Simulation summary

formula  space group  case  measured  functional  volume [A^3/atom]
chalcopyrite silver aluminium diselenide  I-42d  +0.5% isotropic strain within the (001) plane  unstrained AgAlSe2 (I-42d): volume 23.83 Å³/atom (diffraction)  SevenNet-l3i5 (machine-learned potential)  25.5
neptunium(III) bromide (NpBr3)  P6_3/m  +2.4% isotropic strain within the (0001) plane  unstrained NpBr3 (P63/m): volume 29.73 Å³/atom (diffraction)  PBEsol  29.2
CrMoP8  C2  -  -  PBEsol  15.2
Ge4SPoTe2  Fmm2  +2.4% isotropic strain within the (001) plane  -  PBEsol  26.4
IrCuAl2  Cmme  -  -  PBEsol  13.3
TiRh5  Cmmm  -  -  r2SCAN  14.0
Na2CAs2  I4/mmm  -  -  PET-MAD-S 1.6 (machine-learned potential)  32.5
BaLaNiSbO6  Cm  -  -  PBEsol  12.9